DFT results

Calculations on InScSe2 (I4/mcm) with MACE-MPA-0 (machine-learned potential) yield a volume of 28 Å³ per atom.
With optB88-vdW, we obtain for ScGaSb2 (R-3m) a volume of 25 Å³ per atom.
Calculations on Cr2WMoN4 (Cm) with LAK (remark: doubtful: the cells may differ in a second way, such as a distortion that only some of them made, so their differences needn't come from the stated change) yield a density of states within about 0.2 eV of the Fermi level of 0.515 states/eV per atom.
In the lab, Mg3V2O8 (Cmce) shows a = 6.062, b = 11.44, c = 8.315 Å (powder, 298 K, X-ray diffraction, on the paper's own axes). With PBE+U, we obtain for Mg3V2O8 (Cmce) a lattice constant a of 6.115 Å, a lattice constant b of 11.60 Å and a lattice constant c of 8.415 Å.
With PBE, we obtain for MgCdZn2O4 (P3m1) (uniaxial strain ∥ [11-20]: +1%) a lattice constant a of 3.360 Å, a lattice constant c of 10.94 Å, a density of 5.110 g/cm³, a mean distance to the nearest neighbour of 2.018 Å, a shortest distance from Zn to its first shell of neighbours of 1.990 Å and a longest distance from Zn to its first shell of neighbours of 2.038 Å.
In experiments on MnNi3 (Pm-3m), the volume is 11.60 Å³/atom (diffraction). Calculations on L12 MnNi3 with WC yield a volume of 11 Å³ per atom.
With PBEsol, we obtain for LaScGe (I4/mmm) a density of states within about 0.2 eV of the Fermi level of 1.272 states/eV per atom.
With PBE, we obtain for Mg7Mn (Fm-3m) (remark: not the ground state; without LO-TO splitting) a highest zone-center phonon frequency of 277 cm⁻¹.
Calculations on CdMgV2O7 (C2) with LDA yield a density of 4.275 g/cm³, a β of the conventional cell of 103.1 ° and a mean distance from the Mg site to its 6 nearest neighbours of 2.078 Å.
Calculations on Ga4TeSe3 (P3m1) (under biaxial strain of +0.8% in the (0001) plane) with HSE06@PBE yield a calculated smallest direct gap of 0.899 eV.
Calculations on Ni2GeSi (P21) with MACE-MPA-0 (machine-learned potential) yield a shear modulus (Hill average) of 44.60 GPa, a Young's modulus (Hill average) of 122.2 GPa, a Poisson's ratio (Hill average) of 0.370, a longitudinal speed of sound in a polycrystal of 5.373 km/s, a transverse speed of sound in a polycrystal of 2.441 km/s and an elastic Debye temperature of 356.9 K.
With PBEsol, we obtain for Fe2Co5Ni3 (P3m1) a density of 9.206 g/cm³, a mean distance to the nearest neighbour of 2.434 Å, a lattice constant a of 2.451 Å, a lattice constant c of 20.19 Å and a mean distance from the Ni site to its 12 nearest neighbours of 2.454 Å.
With LDA+U, we obtain for HfSiN2O (P21) a hole mass (harmonic mean over directions) of 3.066 m_e.
Calculations on Ca2NH (P-3m1) (uniaxial strain ∥ [0001]: -2%) with PBEsol (remark: without LO-TO splitting) yield a highest zone-center phonon frequency of 793 cm⁻¹.
With PET-OMAD-S (machine-learned potential), we obtain for Ge7Si (Amm2) (+4.5% shear strain between [001] and [100]) a lowest optical phonon at the zone centre (negative if imaginary) of 57.27 cm⁻¹.
With r2SCAN+rVV10, we obtain for Li2FeCoP2 (P-4m2) (under biaxial strain of -1% in the (001) plane) (remark: doubtful: the average over energy may be far from the value at the Fermi level itself, and can even change the other way) a density of states within about 0.2 eV of the Fermi level of 0.221 states/eV per atom.
Calculations on MgCdSn2O4 (Pm) with PBE+D3(BJ) yield a hole mass (harmonic mean over directions) of 1.169 m_e.
Calculations on In3AlP2As2 (Amm2) (Amm2 order with 42% unlike pairs) with PBE0@PBE yield a calculated band gap of 1.9 eV.
Calculations on InAlAsSb (P3m1) with PBEsol yield a volume of 29 Å³ per atom.
Calculations on YScAl2O6 (I-42m) with MACE-MPA-0+D3(BJ) (machine-learned potential) yield a formation energy of -3.4 eV per atom.
When unstrained KCaCO3F (P-6m2) is measured, the volume is 14.34 Å³/atom (295 K, diffraction). Calculations on KCaCO3F (P-6m2) (-2% biaxial strain in the (0001) plane) with r²SCAN yield a volume of 14 Å³ per atom.
Calculations on beta-Sn3N4 (P63/m) with PET-OMAD-S (machine-learned potential) yield a formation energy of 0.2 eV per atom.
Calculations on CoNiGeSi (Pmc21) (uniaxial strain ∥ [100]: +1.5%) with PBEsol yield a calculated band gap of 0.0 eV.
When unstrained BP (F-43m) is measured, the volume is 11.68 Å³/atom (diffraction). Calculations on BP (P63/mmc) (+1% uniaxial strain along [1-100]) with vdW-DF-cx yield a volume of 16 Å³ per atom.
Calculations on Hg2PF (R3m) (at a pressure of 3 GPa) with PBE yield a density of states within about 0.2 eV of the Fermi level of 0.187 states/eV per atom.
Calculations on CoTiSn (P63/mmc) with RPBE yield a calculated band gap of 0.0 eV.
Calculations on Ti2CoCu (P4/mmm) with PET-OMat-S (machine-learned potential) yield a formation energy of -0.2 eV per atom.
Calculations on InMo (Pm-3m) with PBE yield a lattice constant a of 3.314 Å, a density of 9.619 g/cm³ and a mean distance to the nearest neighbour of 2.870 Å.
With PBE, we obtain for PbSi2C2Sn (Imm2) a formation energy of 0.3 eV per atom.
With r²SCAN, we obtain for Ba2TiTaO6 (P4/mmm) (sheared by +2.25% between the [100] and [001] axes) a density of states within about 0.2 eV of the Fermi level of 0.233 states/eV per atom, an energy relative to the unstrained cell of 2.230 meV/atom and a shear stress of 2.410 GPa.
With LDA, we obtain for Sc2AlN3 (P-3m1) a calculated smallest direct gap of 1.664 eV.
With PBEsol, we obtain for wurtzite ZnO (P63mc) a lowest optical phonon at the zone centre (negative if imaginary) of 88.50 cm⁻¹.